With r²SCAN, we obtain for a (01-13) slab of Ba3O2Cl (P-3m1) a surface energy per unit area of 0.3 J m-2.
Calculations on ZrSnO4 (P2/c) (temperature: 300, grain: 20) with r²SCAN yield a r2SCAN BTE lattice thermal conductivity along c at 300 K of 13.16 W m⁻¹ K⁻¹.
With r²SCAN, we obtain for Ca2Al3Ge (Cm) a crystallographic density Dx of 2.94 g/cm^3, a formation energy ΔEcp relative to the most competing phases of 80 meV/atom, a cohesive energy of the solid of 3.53 eV atom⁻¹ and an electronic density of states at the Fermi level N(EF) of 0.39 per eV per atom.
Calculations on Tl2Se (P31m) with HSE06+D3 yield a net spin moment of 0.0 μ_B/atom.
Calculations on Zr3ZnO (Cmcm) with r²SCAN yield a superconducting gap variation across the Fermi surface (r2SCAN, SOC-corrected where applicable) of 30 %, a defect-free London length λL of 69.6 nm, an intrinsic coherence length ξ0 (r²SCAN, SOC-corrected where applicable) of 249 nm, a product λ⟨ω²⟩ of EPC constant and mean square phonon frequency in r2SCAN, with any SOC correction of 229 meV² and an ω_log (r2SCAN, with any SOC correction) of 17.4 meV.
With r²SCANh, we obtain for BeZnSi2As4 (I-4) a high-frequency dielectric constant ε∞ of 9.71, a frequency of the softest optical mode at the Brillouin-zone center of 104 1/cm and a highest zone-centre phonon wavenumber with the longitudinal-optical (LO) correction of 521 1/cm.
Calculations on Ca2RuGe2 (C2/m) with r²SCAN yield a formation energy from the elements of -0.6 eV atom⁻¹.
With r²SCAN+rVV10, we obtain for GaAl2P3 (Cc) a net spin moment of 0.0 μ_B/atom.
With r²SCAN+D4, we obtain for Sb4Se2S (R-3m) a formation energy from the elements of -0.2 eV atom⁻¹.
With r²SCAN, we obtain for Sc5MgIn2 (Amm2) a crystallographic density Dx of 4.34 g/cm^3, a formation energy ΔEcp relative to the most competing phases of 29 meV/atom, a cohesive energy of the solid of 3.67 eV atom⁻¹ and an electronic density of states at the Fermi level N(EF) of 0.75 per eV per atom.
Calculations on Ba2CrNbO6 (P63/mmc) with r²SCAN+U yield a crystallographic density Dx of 6.35 g/cm^3 and a formation energy ΔEcp relative to the most competing phases of -60 meV/atom.
Calculations on LaFe2Al8 (Pbam) with r²SCAN+DMFT at 600 K with a fixed double counting yield a light transmittance τv (metal film, thickness 10 nm, DMFT) of 19 %, a paramagnetic gap from the DMFT optics calculation of 0.0 eV, a DMFT optical spectral weight below 0.5 eV relative to band theory of 97 %, an optical absorption coefficient α at λ = 5000 nm (DMFT) of 20.0 per μm, a reflectance at a wavelength of 5000 nm from dynamical mean-field theory of 77 % and a flat-surface solar absorptivity calculated by DMFT of 43.8 %.
With Boltzmann equation in r²SCAN+rVV10, we obtain for AgZn2InTe4 (I-42m) an off-diagonal share of the lattice thermal conductivity at 300 K from r2SCAN Boltzmann transport of 2.39 %, a κL anisotropy (max/min) at 300 K from the r²SCAN phonon BTE of 1.14, a minimum principal component of κph(300 K) from the BTE at the r²SCAN level of 3.33 W m⁻¹ K⁻¹, an average relative linewidth ⟨Γ/ω⟩ at 300 K from the r2SCAN phonon Boltzmann equation of 1.81 % and a mean phonon thermal conductivity κph at 300 K calculated using r2SCAN with van der Waals corrections of 3.6 W m⁻¹ K⁻¹.
Calculations on pseudobrookite-type CoTi2O5 with Boltzmann equation in r²SCAN+U yield a κC/(κP + κC) at T = 300 K (r2SCAN+U phonon BTE) of 7.47 % and an average frequency-normalised phonon broadening at 300 K from r2SCAN+U Boltzmann transport calculations of 2.97 %.
With r²SCAN+U, we obtain for MgV2O4 (I41/a) an elastic shear modulus of 71 GPa and a Young modulus of 187 GPa.
With r²SCAN+rVV10, we obtain for AgNbS2 (P63mc) a calculated band-gap energy of 0.1 eV.
Calculations on Fe4O5 (I4/m) with r²SCAN+U yield an atomic volume of 10 A^3/atom. As measured, Fe4O5 (Cmcm) has a volume of 9.94 Å³/atom (diffraction).
With HSE06, we obtain for gamma-Ca2SiO4 (temperature: 300) a lattice thermal conductivity along the c axis at 300 K (BTE, HSE06) of 8.30 W m⁻¹ K⁻¹.
Calculations on Hf3TiSn4O12 (Pm) with r²SCANh, of the electrons alone, at long wavelengths yield a linear birefringence of 0.122 and a refractive index of 2.293.
With r²SCAN, we obtain for Mg2Co3AlS8 (R-3m) an elastic shear modulus of 45 GPa and a Young modulus of 118 GPa.
Calculations on a (21-30) slab of Pb3SnO8 (P3221) with r²SCAN (remark: perhaps lowered by a distortion) yield a surface energy per unit area of 0.2 J m-2.
Calculations on Cu2ZnSiSe2S2 (Pc) (temperature: 600, bands: hse06, carriers: holes, doping: 19) with phonons at Γ and the response to a field (r²SCAN) yield a static relative permittivity supplied to AMSET of 9.4 and an effective PO phonon energy ħω_PO of 33 meV.
Calculations on Ag2CdSiSe2S2 (C2) with HSE06 yield a calculated band-gap energy of 1.8 eV.
Calculations on MgRh2S4 (Fd-3m) with r²SCAN yield a phononic thermal conductivity κph parallel to the crystallographic a axis at 300 K from the BTE at the r2SCAN level of 24.26 W m⁻¹ K⁻¹, a κph(300 K) parallel to b from the Peierls–Boltzmann equation at the r²SCAN level of 24.26 W m⁻¹ K⁻¹, a r2SCAN BTE lattice thermal conductivity along c at 300 K of 24.26 W m⁻¹ K⁻¹, a phonon mean free path at 50% cumulative lattice thermal conductivity at 300 K (BTE, r2SCAN) of 171.5 nm, an average LTC at 300 K excluding isotope scattering, from r2SCAN Boltzmann transport calculations of 24.52 W m⁻¹ K⁻¹ and a four-phonon scattering rate of heat-carrying phonons normalized to their total rate at 300 K (Boltzmann equation, r2SCAN functional) of 3.0 %.
Calculations on the (110) surface of Rb2HgSnTe4 (I-42m) with r²SCAN yield an ionization energy of 3.4 eV.
With r²SCAN, we obtain for SrCoRuO5 (C2/c) a net spin moment of 0.1 μ_B/atom.
With r²SCAN, of the electrons alone, at long wavelengths, we obtain for ZnAl2GeN4 (I-42m) a linear birefringence of 0.003 and a refractive index of 2.207.
Calculations on a (101) slab of LiP (P21/c) with r²SCAN yield a surface energy per unit area of 0.4 J m-2.
With r²SCAN+rVV10, we obtain for LaInS3 (Pnma) a formation energy from the elements of -1.7 eV atom⁻¹.
Calculations on Hf2Pt (I4/mmm) with r²SCAN yield a signed spin polarisation of the current (majority +, minority −) of 0.00 %, a lowest plasma frequency ωp along any direction of 5.22 eV, an intraband plasma frequency maximised over crystal directions of 5.37 eV, a resistivity–mean free path product of 11.9 10⁻¹⁶ Ω m², a minimum ρλ over the transport axes of 11.7 10⁻¹⁶ Ω m² and a resistivity–mean free path product along the least favorable axis of 12.3 10⁻¹⁶ Ω m².
Calculations on Sr2NiSi (R3m) with r²SCAN yield a formation energy from the elements of -0.4 eV atom⁻¹.
With LDA, we obtain for a (100) slab of NdFeGe2 (P21/m) (spin-unpolarized) a workfunction of 3.2 eV.